First-principles data

Formula & Space group & System & Functional & Remark & Result & observed \\
\hline
triclinic AgMnInS₃ & P1 & ε_biax = -1% in the (001) plane & DFT (r2SCAN) & - & V/N 23 Å^3/atom & - \\
LiInS2 & P-4m2 & - & r2SCAN+SOC & - & formation energy -1.2 eV per atom & - \\
tetragonal CdZn₃Se₄ & P-4m2 & ε_biax = -0.75% in the (110) plane & DFT (PBEsol) & - & strain energy 0.583 meV/atom; mean in-plane stress (negative in compression) -0.529 GPa & - \\
YAlAs2 & P3m1 & - & DFT-LDA & - & average electron effective mass 0.11 m_0 & - \\
monoclinic FrGaS₂ & C2/c & - & DFT (PBEsol) & - & calculated direct band gap 2.929 eV & - \\
monoclinic Cs₆H₄IBr & C2/m & - & DFT (r2SCAN) & - & calculated Eg 3.1 eV & - \\
tetragonal Li₃InMn₄Sn₄ & I4mm & - & hybrid DFT (HSE06) & - & net magnetization 1.4 Bohr magnetons per atom & - \\
tetragonal HgInGaTe₄ & I-4 & - & DFT (r2SCAN) & - & bulk modulus B 28 GPa & - \\
SrPt3Al2 & P6/mmm & on the lattice of LaPt3Al2 & DFT (PBEsol) & - & ρ0 × λ (∥ c) 7.363 10⁻¹⁶ Ω m² & - \\
MgCd5ZnTe7 & R3m & - & HSEsol & - & calculated Eg 1.5 eV & - \\
Zr3Ti3Ge2As & P-62m & - & hybrid DFT (HSE06) & - & formation energy -1.0 eV per atom & - \\
GaSBr & C2/m & - & rVV10 & - & reciprocal of the direction-averaged inverse hole effective mass 0.735 m_0; arithmetic mean of the Voigt and Reuss shear moduli 10.38 GPa; Young's modulus (Voigt–Reuss–Hill average) 26.50 GPa; Poisson's ratio (Voigt–Reuss–Hill average) 0.276 & - \\
Sr3CuAg2As3 & R32 & -3% biaxial strain in the (10-10) plane, other dimensions held & DFT (PBEsol) & without LO-TO splitting & ω_max(Γ) 250 cm⁻¹ & - \\
tetragonal ScAuAg & P4/mmm & - & r2SCAN+SOC & - & calculated Eg 0.0 eV & - \\
CdMg4S4Se & I-4m2 & - & hybrid DFT (HSE06) & - & calculated direct band gap 3.598 eV & - \\
monoclinic Be₂Sn₂PAs₃ & C2 & - & rMS-RPBEl & - & V/N 22 Å^3/atom & - \\
trigonal PbRuTeO₆ & P312 & at 10 GPa & DFT (PBEsol) & - & V/N 13 Å^3/atom & - \\
tetragonal PtNiCoAl₃ & P4mm & - & DFT (PBEsol) & - & C33 226.0 GPa; C44 116.0 GPa; Poisson's ratio (Voigt–Reuss–Hill average) 0.325; longitudinal wave velocity of the polycrystalline aggregate 5.759 km s⁻¹; polycrystalline shear wave velocity 2.929 km s⁻¹; Debye temperature from elastic constants 422.0 K & - \\
Ta4Nb4NiPd3 & I4mm & - & PET-OMAD-S (machine-learned potential) & - & lowest optical phonon frequency at Γ (imaginary shown as negative) 49.26 cm⁻¹ & - \\
hexagonal CaZn₂O₃ & P6₃mc & - & PET-MAD-S 1.6 (machine-learned potential) & - & arithmetic mean of the Voigt and Reuss shear moduli 18.63 GPa; Young's modulus (Voigt–Reuss–Hill average) 52.99 GPa; C11 156.6 GPa; C12 95.23 GPa; C13 90.10 GPa; C33 154.3 GPa & - \\
orthorhombic Al₃GaP₂AsSb & Pmm2 & - & DFT (PBEsol) & doubtful & average high-frequency dielectric constant 10.54; isotropically averaged refractive index n(λ → ∞) 3.247 & - \\
post-perovskite MgGeO3 & Cmcm & +1.5% uniaxial strain along [010] & DFT (r2SCAN) & - & a 2.807 angstrom; cell parameter along the b axis 9.482 angstrom; c 6.907 angstrom; density 5.236 g/cc; avg. NN distance rNN 1.932 angstrom; shortest O–X distance (X in the first shell) 1.898 angstrom & unstrained MgGeO3 (ilmenite, R-3): density = 4.97 g/cm³ \\
hexagonal molybdenum dinitride & P6₃/mmc & +2.4% uniaxial deformation along [11-20] & r2SCAN+rVV10 & - & calculated Eg 1.1 eV & - \\
1T-HfS2 & P-3m1 & at 1 GPa & r2SCAN+D3(BJ) & without LO-TO splitting & ω_max(Γ) 342 cm⁻¹ & HfS2 (P-3m1) at ambient pressure: highest zone-centre phonon = 336 cm⁻¹ (single crystal, Raman scattering) \\
Sc3RbCu2O6 & C2/m & - & DFT (r2SCAN) & - & formation energy -2.6 eV per atom & - \\
TiIrCdAl & F-43m & - & DFT (r2SCAN) & - & calculated direct band gap 1.096 eV & - \\
tetragonal CsK₃H₄ & I4/mmm & +2.4% (001) biaxial strain, out-of-plane dimension fixed & DFT (PBEsol) & - & lowest optical phonon frequency at Γ (imaginary shown as negative) 58.40 cm⁻¹; average high-frequency dielectric constant 2.938; isotropically averaged refractive index n(λ → ∞) 1.714; ne − no -0.007 & - \\
cubic AuGaSn & F-43m & in the unit cell of NiGaSn & hybrid DFT (HSE06) & - & calculated Eg 0.0 eV & - \\
rhombohedral Mg₃Zn₄Se₇ & R3m & - & DFT (r2SCAN) & without LO-TO splitting & ω_max(Γ) 340 cm⁻¹ & - \\
Sr2AgO2Br & R-3m & - & r2SCAN+D4 & doubtful: it includes the strain energy of another functional's geometry & formation energy -2.2 eV per atom & - \\
Li7O2I3 & I4/mmm & - & DFT (PBEsol) & - & lowest optical phonon frequency at Γ (imaginary shown as negative) 54.23 cm⁻¹; average high-frequency dielectric constant 4.322; lattice thermal conductivity at room temperature, averaged over x, y and z 1.803 W/m·K; lattice contribution to the thermal conductivity normal to the c axis at room temperature 2.241 W/m·K; c-axis κ_lat at room temperature 0.926 W/m·K; directionally averaged lattice thermal conductivity at room temperature without isotope scattering 1.812 W/m·K & - \\
rhombohedral fluorine & R-3m & at 2 GPa & HSE06+D3 & doubtful: two programs disagree under rVV10 & V/N 13 Å^3/atom & - \\